With PBEsol, we obtain for NiCuIn3 (P3m1) (-1% uniaxial strain along [1-100]) a volume of 17.9 Å³ per atom.
Calculations on ordered W₀.₅Mo₀.₅Se₂ (P-3m1, No. 164) (at 3 GPa) with GFN1-xTB (tight binding) yield a mean electron mass of 0.80 electron masses.
With LDA, we obtain for a two-dimensional (2D) nanosheet of ordered H₂Mg₀.₅Cd₀.₅O₂ (+1% biaxial strain in its plane) an electron affinity of 1.89 eV.
With PBEsol, we obtain for LiSbS2 (C2/c) a shortest distance from Li to its first shell of neighbours of 2.669 Å and a longest distance from Li to its first shell of neighbours of 2.730 Å.
With r2SCAN, we obtain for AlB2-type TaB2 (P6/mmm) (on the lattice of MoB2) a mean distance to the nearest neighbour of 1.966 Å and a mean distance from the Ta site to its 12 nearest neighbours of 2.410 Å.
Calculations on Hg₃S₂Se (P-3m1, No. 164) with r2SCAN yield a computed band gap of 0.00 eV.
With PBE+U, we obtain for FeZn₂As₂O₈ (P2₁/c, No. 14) a largest spin moment on one atom of 3.760 μB.
Calculations on Ta₂O₅ (C2/m, No. 12) (started as C2) with HSE06@PBE yield a computed band gap of 4.99 eV. In the lab, Ta2O5 (phase not stated) shows a band gap of 4.0 eV (n-type).
With LDA, we obtain for a sheet of BiSb3S6 (-0.8% biaxial strain in its plane) an energy relative to the unstrained cell of 1.270 meV/atom and a mean in-plane stress, positive in tension of -0.774 N/m.
Calculations on YNbO₄ (P-4m2, No. 115) with HSE06 yield a computed smallest direct gap of 3.464 eV. Measurements on YNbO4 (monoclinic fergusonite, C2/c) find a band gap of 4.55 eV (powder, UV-vis diffuse reflectance).
Calculations on K₂AgSbBr₆ (Fm-3m, No. 225) with LDA yield a volume of 32.3 Å³ per atom.
Calculations on ordered SrHf₀.₅Zr₀.₅O₃ (Fm-3m, No. 225) with PBE yield a volume of 14.4 Å³ per atom.
Calculations on Mn₂SnS₄ (Cmmm, No. 65) (+2.4% biaxial strain in the (001) plane) with HSE06 yield a net moment of 0.00 μB per atom.
Calculations on Cu₃Mg₂CdP₄ (P-42m, No. 111) with RPBE yield a computed band gap of 0.00 eV.
Calculations on CuGa₅S₈ (P-42m, No. 111) with PET-OMat-S+D3(BJ) (machine-learned potential) yield a lowest optical phonon at the zone centre (negative if imaginary) of 73.78 cm⁻¹.
Calculations on ReTe₂ (P6₃/mmc, No. 194) with LAK (remark: doubtful: it includes the strain energy of another functional's geometry) yield an energy of formation of 0.21 eV per atom.